DFT results

Compound & Space group & Case & Theory & Remark & Result & experiment \\
\hline
CsRb$_2$Au$_3$Sb$_2$ & R$\bar{3}$m & - & LDA & - & atomic volume 29.9 Å³/atom & - \\
ordered Hf$_{0.25}$Zr$_{0.5}$Ti$_{0.25}$O$_2$ & P$\bar{4}$2m & (100) in-plane biaxial strain of -1% & optPBE-vdW & - & energy relative to the unstrained structure 3.005 meV atom⁻¹; average of the two in-plane principal stresses (tension taken as positive) -4.154 GPa & - \\
Nb$_3$Sc$_2$Zn & P4/mmm & - & r²SCAN & - & formation energy per atom 0.08 eV per atom & - \\
ordered Mg$_{0.5}$Zn$_{0.5}$BeS$_2$ & P$\bar{4}$2m & - & LDA & without LO-TO splitting & ω$_{max}$(Γ) 571 cm^-1 & - \\
ordered CdS$_{0.5}$Se$_{0.5}$ & I4$_1$/amd & (001) in-plane biaxial strain of +1.5% & LDA & - & calculated band-gap energy 0.00 eV & - \\
BaPt$_3$Ni$_2$ & P6/mmm & - & rSCAN & doubtful: it includes the strain energy of another functional's geometry & formation energy per atom -0.40 eV per atom & - \\
CaScLi$_2$Ga$_2$ & P$\bar{3}$m1 & (0001) in-plane biaxial strain of +3% & PET-OMat-S (machine-learned potential) & - & wavenumber of the lowest-lying optical phonon at the Brillouin zone centre (negative if imaginary) 73.52 cm^-1 & - \\
Cd3ZnO4 & P-43m & +1% biaxial strain in the (110) plane, other dimensions held & HISS & - & calculated direct gap E$_g$,dir 2.006 eV; energy relative to the unstrained structure 2.515 meV atom⁻¹; average of the two in-plane principal stresses (tension taken as positive) 2.664 GPa & unstrained Cd3ZnO4 (alloy, Fm-3m): optical gap 2.8 eV \\
ordered TiW$_{0.5}$Mo$_{0.5}$SSe$_3$ & Pmm2 & (010) in-plane biaxial strain of -2% & r2SCAN+D3(BJ) & - & wavenumber of the lowest-lying optical phonon at the Brillouin zone centre (negative if imaginary) 22.90 cm^-1 & - \\
Ca$_4$SbCl$_5$ & Immm & - & r²SCAN & - & directionally averaged hole effective mass (harmonic mean) 0.566 m_e & - \\
Mg$_2$AsN$_3$ & Cmc2$_1$ & - & vdW-DF-cx & - & calculated band-gap energy 2.70 eV & - \\
Sr2MgMoO6 & P-1 & - & HSE & - & calculated direct gap E$_g$,dir 3.646 eV & optical gap 2.7 eV (at room temperature, from the onset of optical absorption) \\
Mg3AsBr3 & Pm & - & r²SCAN & - & formation energy per atom -1.35 eV per atom & - \\
RbCd2BO3Br2 & R32 & - & HISS & - & calculated band-gap energy 4.94 eV & - \\
Cd$_3$Al$_2$Te$_6$ & R3 & with the lattice vectors of Zn$_3$Al$_2$Te$_6$ & HSE & - & calculated band-gap energy 2.27 eV & - \\
YNiRh & P$\bar{6}$m2 & with the lattice vectors of YNiCu & GGA-PBEsol & - & net spin moment 0.00 μB/atom & - \\
CuPbAsO$_4$ & P$\bar{1}$ & - & PET-OMat-S (machine-learned potential) & - & atomic volume 16.8 Å³/atom & - \\
gray antimony (Sb) & - & (11$\bar{2}$0) in-plane biaxial strain of +0.5% & HSE12 & - & atomic volume 31.4 Å³/atom & unstrained Sb (R-3m): volume 30.21 Å³/atom (299 K, diffraction) \\
Sc2PbTiO6 & R3 & +1.2% biaxial strain in the (0001) plane & SOGGA & - & relative permittivity ε$_r$ (electronic contribution, averaged over directions) 6.238; static refractive index n(0) averaged over directions 2.498; refractive index difference n$_e$ − n$_o$ -0.104 & - \\
HfV$_3$C$_4$ & Pm$\bar{3}$m & - & HSE & - & average DOS within approximately ±0.2 eV of the Fermi level 0.408 states/eV per atom; G$_{Hill}$ 220.2 GPa; Young's modulus (Voigt–Reuss–Hill average) 531.9 GPa; elastic stiffness constant C$_{11}$ 633.3 GPa; elastic stiffness constant C$_{12}$ 138.2 GPa; elastic stiffness constant C$_{44}$ 203.6 GPa & - \\
Y$_2$BiO$_2$ & I4/mmm & +3% axial strain in the [100] direction & HISS & without LO-TO splitting & ω$_{max}$(Γ) 548 cm^-1 & - \\
TiPdSi & P$\bar{6}$m2 & - & vdW-DF3-opt1 & - & atomic volume 14.6 Å³/atom & - \\
BaAg$_2$Si$_2$ & I4/mmm & (110) in-plane biaxial strain of +2% & BEEF-vdW & - & average DOS within approximately ±0.2 eV of the Fermi level 0.368 states/eV per atom; energy relative to the unstrained structure 6.248 meV atom⁻¹; average of the two in-plane principal stresses (tension taken as positive) 2.183 GPa & - \\
SbAs5P6 & P31m & - & r2SCAN+D3(BJ) & - & average DOS within approximately ±0.4 eV of the Fermi level 0.123 states/eV per atom; largest normal-mode wavenumber at the simulation cell's Brillouin-zone center 416.5 cm^-1; formation energy referenced to the P$\bar{3}$m1 phases of AsP and SbP 6.849 meV atom⁻¹ & - \\
MgScZn$_4$ & Pmmm & - & r²SCAN & - & formation energy per atom -0.26 eV per atom & - \\
Rb$_4$ZnSb$_2$ & R$\bar{3}$m & - & HSE & - & formation energy per atom -0.49 eV per atom & - \\
ordered Zr$_{0.5}$Hf$_{0.5}$Zn$_2$ & F$\bar{4}$3m & with the lattice vectors of ZrTiZn$_4$ & HSE & - & average DOS within approximately ±0.2 eV of the Fermi level 1.026 states/eV per atom & - \\
ordered CoNiAs$_{0.75}$P$_{0.25}$ & I4mm & - & r²SCAN & - & atomic volume 11.9 Å³/atom & - \\
Sc3RuAg2 & P4/mmm & +2% uniaxial strain along [001] & rev-vdW-DF2 & - & atomic volume 18.6 Å³/atom & - \\
Zn3S2Te & P3m1 & -1% biaxial strain in the (0001) plane & PBEsol on HSE06 bands + SOC & - & electron mobility averaged over all directions at 300 K 459.1 cm²/Vs; mean μ$_e$ in the strained plane at 300 K 441.4 cm²/Vs; μ$_e$,⊥(300 K) along the strain-plane normal 494.7 cm²/Vs; μ$_h$ (300 K, directional average) 112.5 cm²/Vs; mean mobility of holes parallel to the strained plane at 300 K 167.9 cm²/Vs; μ$_p$ normal to the strained plane at 300 K 1.835 cm²/Vs & - \\
CsRbSbF5 & Amm2 & +1.6% biaxial strain in the (100) plane, other dimensions held & MS2 & - & calculated direct gap E$_g$,dir 5.044 eV & - \\
Sc$_3$AlO & Pmmm & - & GGA-PBEsol & - & formation energy per atom -1.44 eV per atom & - \\